Calculated properties

Task: estimate the MACE-MPA-0 (machine-learned potential) result for Ag$_2$AlInTe$_4$ (No. 82) (1 + 1 superlattice).
Answer: bulk elastic modulus 37 GPa

Q: What does rVV10 give for a 2D slab of WSeTe (two layers, turned 180°, Te over Se) (remark: doubtful)?
A: The conduction band minimum below the vacuum level is 4.6 eV.

Task: estimate the DFT (PBEsol) result for Mn$_2$FePdNi$_4$ (No. 115) (2 + 2 superlattice).
Answer: net spin moment 1.5 Bohr magnetons per atom

Q: What does DFT (PBE) give for BaSrTi2O6 (P4/mmm) (1 + 1 superlattice) (remark: doubtful)?
A: The directionally averaged hole effective mass (harmonic mean) is 1.158 m₀.

Q: What does DFT-LDA give for a sheet of MoTe2?
A: The conduction band minimum below the vacuum level is 3.9 eV.

Q: What does rVV10 give for a sheet of GeBi2SeTe3 (remark: doubtful)?
A: The valence band maximum below the vacuum level is 4.8 eV.

Measurements on WS2 (P63/mmc) find a Young's modulus of 302.4 GPa (monolayer).
Q: What does PET-OMat-S+D3(BJ) (machine-learned potential) give for tungsten disulphide (No. 194)?
A: The G$_H$ is 39.41 GPa, the Hill-averaged Young's modulus is 97.16 GPa, the elastic stiffness coefficient c$_{11}$ is 230.6 GPa, the elastic stiffness coefficient c$_{12}$ is 46.21 GPa, the elastic stiffness coefficient c$_{13}$ is 12.88 GPa and the elastic stiffness coefficient c$_{33}$ is 60.11 GPa.

Task: estimate the DFT-LDA result for a 2D slab of gallium(II) selenide (two layers, turned 180°, Se over a hollow).
Answer: conduction band minimum below the vacuum level 4.1 eV

Task: estimate the HSE06 hybrid DFT result for a sheet of GeC (two layers, parallel, C over a hollow).
Answer: calculated band gap 2.4 eV

Q: What does revPBE give for Ni6FePt (Fm-3m) (1 + 1 superlattice)?
A: The density of states N(E) averaged over approximately E$_F$ ± 0.4 eV is 1.164 states/eV per atom, the spin polarization near E$_F$ is -60.21 % and the largest local spin magnetic moment μ$_{spin}$ is 3.000 Bohr magnetons.

In experiments on Ge (Fd-3m), the volume is 22.63 Å³/atom (diffraction).
Q: What does GFN1-xTB (tight binding) give for diamond-cubic germanium (No. 227)?
A: The average volume per atom is 24 Å3/atom.

Q: What does DFT (PBE) give for AuSb$_4$ (No. 68)?
A: The mass density is 8.236 g cm⁻³, the ⟨d$_{NN}$⟩ is 2.845 angstrom, the cell length a is 6.435 angstrom, the lattice parameter b is 12.94 angstrom, the unit cell dimension c is 6.624 angstrom and the mean Sb–neighbor distance (4 nearest neighbors) is 3.036 angstrom.

Task: estimate the DFT (PBEsol) result for a 2D slab of cobalt dichloride (two layers, parallel, Cl over a deeper Cl).
Answer: valence band maximum below the vacuum level 5.7 eV

Task: estimate the HSE06@PBE result for Cd$_3$ZnTe$_2$Se$_2$ (No. 6).
Answer: calculated band gap 1.2 eV

Task: estimate the r2SCAN+SOC result for a 2D slab of PbGeSe$_2$Te (two layers, parallel, Se over Pb) (remark: doubtful).
Answer: work function Φ 5.9 eV

Q: What does HSE06@PBE give for tetragonal InGaAl2P4 (P-4m2, No. 115) ((2,2) superlattice)?
A: The calculated band gap is 2.3 eV.